First-principles data

Crystal & Space group & System & Functional & Remark & Formation enthalpy [eV atom⁻¹] & experiment \\
\hline
MoNi3 & Pm-3n & - & DFT-HSE06 & - & 0.09 & - \\
ordered TaSi0.5Ge1.5 & C2 & - & DFT-PBEsol & - & -0.33 & - \\
Sr6Ga2O & Fm-3m & - & TM & - & -0.70 & - \\
AuSnBi & R-3m & - & rVV10 & - & -0.07 & - \\
LiCu2SbSe4 & I-42m & - & SCAN+rVV10 & - & -0.41 & - \\
WRe2S2Se4 & Cm & - & MS-B86bl & doubtful: it includes the strain energy of another functional's geometry & -0.26 & - \\
carbon diselenide & P-3m1 & - & SOGGA11 & doubtful: it includes the strain energy of another functional's geometry & 1.48 & - \\
V2AlC & R3m & - & SCAN & doubtful: it includes the strain energy of another functional's geometry & -0.57 & V2AlC (P63/mmc): formation enthalpy = -188.3 kJ/mol, or -0.4879 eV/atom (298 K, from measured equilibrium temperature) \\
La2S2HF & Ama2 & - & DFT (LDA) & doubtful: it includes the strain energy of another functional's geometry & -2.52 & - \\
Na2LaSbTe3S & Pm & - & DFT-HSE06 & - & -1.13 & - \\
Al5P2AsSb2 & R3m & R3m ordered phase, 21% dissimilar pairs & N12 & doubtful: it includes the strain energy of another functional's geometry & -0.20 & - \\
Na2ZnSnCl6 & R3 & - & PET-OMat-S (machine-learned potential) & - & -1.50 & - \\
Rb2NaTa3O9 & P-3m1 & - & TM & doubtful: it includes the strain energy of another functional's geometry & -2.67 & - \\
MgPb3SnTe5 & R-3m & R3m ordered phase, 14% dissimilar pairs & DFT-r2SCAN & - & -0.54 & - \\
MgInSnSb & P4mm & - & WC & doubtful: it includes the strain energy of another functional's geometry & -0.07 & - \\
Nb6Mg3Ag & Amm2 & - & PET-OMat-S (machine-learned potential) & - & 0.11 & - \\